First-principles data

According to r2SCAN, orthorhombic Ir2MnAl [Cmcm, No. 63] has an E_form of -0.75 eV per atom.
According to PBE, trigonal CsNa2Bi3F12 [P3, No. 143] has a magnetic moment per atom of 0.00 μ_B/atom.
At the r2SCAN+rVV10 level, orthorhombic Mg2PoTe [Pna2_1, No. 33] shows a volume of 34.9 Å³ per atom.
At the vdW-DF-cx level, LiInP2Se6 [C2] shows a vacuum level difference across the freestanding monolayer of 0.00 eV.
At the r2SCAN level, orthorhombic BaMn2Te3 [Cmcm, No. 63] shows a computed Eg^dir of 1.18 eV.
At the r2SCAN level, hexagonal Fe3Ge2Sb [P6/mmm, No. 191] shows an E_form of 0.06 eV per atom.
At the HSE06 level, KTcO(PO4) [C2/c] shows a computed bandgap energy of 2.42 eV.
According to HSE06, monoclinic Au2SnBr8 [C2/m, No. 12] has a computed Eg^dir of 1.25 eV.
According to r2SCAN+rVV10, orthorhombic CrTeBr [Pmmn, No. 59] (remark: the magnetic order is undecided) has a magnetic moment per atom of 1.02 μ_B/atom.
According to r2SCAN, BaB2O4 [P212121] has a volume of 12.2 Å³ per atom. Experiment gives BaB2O4 (R3c) a volume of 13.88 Å³/atom (223 K, diffraction).
According to HSE06, rhombohedral CsVF3 [R-3m, No. 166] has a volume of 17.6 Å³ per atom.
According to r2SCAN, orthorhombic K2Tl4Cu3Cl10 [Pmm2, No. 25] has a computed bandgap energy of 0.00 eV.
At the r2SCAN+U+rVV10 level, hexagonal potassium trichloronickelate(II) (KNiCl3) [P6_3cm, No. 185] shows an E_form of -1.53 eV per atom.
According to HSE06, tetragonal Li2FeAgAs2 [P-4m2, No. 115] has a computed bandgap energy of 0.20 eV.
According to r2SCAN+rVV10, hexagonal KCdP [P6_3/mmc, No. 194] has a ρ_calc of 3.73 g/cm³, an energy above the convex hull of competing phases of 13 meV per atom and an E_coh of 2.40 eV per atom.
According to r2SCAN, tetragonal strontium disilicide (SrSi2) [P4_2/mmc, No. 131] has an E_form of -0.38 eV per atom. Measurements on SrSi2 (I41/amd) find a formation enthalpy of -120.9 kJ/mol (298 K, Knudsen effusion mass spectrometry and weight loss).
According to PBE, monoclinic K2PdO3 [C2/m, No. 12] (non-spin-polarized) has an E_form of -0.88 eV per atom.
According to HSE06, monoclinic Na2PtS3 [C2/m, No. 12] has a magnetic moment per atom of 0.00 μ_B/atom.
At the r2SCAN level, tetragonal KCu2GeTe4 [I-42m, No. 121] shows a volume of 29.7 Å³ per atom.
At the HSE06 level, monoclinic CoMnO3(OH) [Pm, No. 6] shows a computed Eg^dir of 2.63 eV.
At the r2SCAN+rVV10 level, KCu2Te2 [Pnnm] shows an E_form of -0.34 eV per atom.
According to HSE06, trigonal Ag3Cr2F12 [P-3, No. 147] has an Eg^HSE06 of 1.94 eV.
At the PBE level, orthorhombic EuMgAu [Pnma, No. 62] shows a magnetic moment per atom of 0.00 μ_B/atom.
At the r2SCAN+U level, Mn4O7 [R-3] shows a maximum local magnetic moment of 4.01 μB, a saturation magnetization of 0.00 T and an energy of the lowest non-ferromagnetic order relative to the ferromagnetic state of -11 meV per magnetic atom.
According to r2SCAN, KLuMn2O6 [Cmmm] has a magnetic moment per atom of 0.00 μ_B/atom.
According to HSE06, monoclinic potassium nitrite (KNO2) [Cm, No. 8] has a computed Eg^dir of 4.57 eV.
According to r2SCAN+rVV10, orthorhombic MnCrSe2Br [Pnma, No. 62] has a maximum local magnetic moment of 4.35 μB, a saturation magnetization of 0.00 T and an energy of the lowest non-ferromagnetic order relative to the ferromagnetic state of -2 meV per magnetic atom.
At the r2SCAN level, orthorhombic LiCaSi [Immm, No. 71] shows an E_form of -0.30 eV per atom.
At the r2SCAN+rVV10 level, monoclinic Tl2Hg3S4 [C2, No. 5] shows a ρ_calc of 7.32 g/cm³, an energy above the convex hull of competing phases of 80 meV per atom and an E_coh of 2.37 eV per atom.
According to PBE, hexagonal YCuSn [P6_3mc, No. 186] has a ρ_calc of 6.88 g/cm³, an energy above the convex hull of competing phases of -72 meV per atom, an E_coh of 4.25 eV per atom and a DOS at EF of 0.15 per eV per atom.
At the PBE level, cubic HfPd3 [Pm-3m, No. 221] shows a volume of 16.2 Å³ per atom. As measured, HfPd3 (P63/mmc) has a volume of 15.57 Å³/atom (diffraction).
At the r2SCAN level, tetragonal LaPt2Si2 [P4/nmm, No. 129] shows an incompressibility of 147 GPa.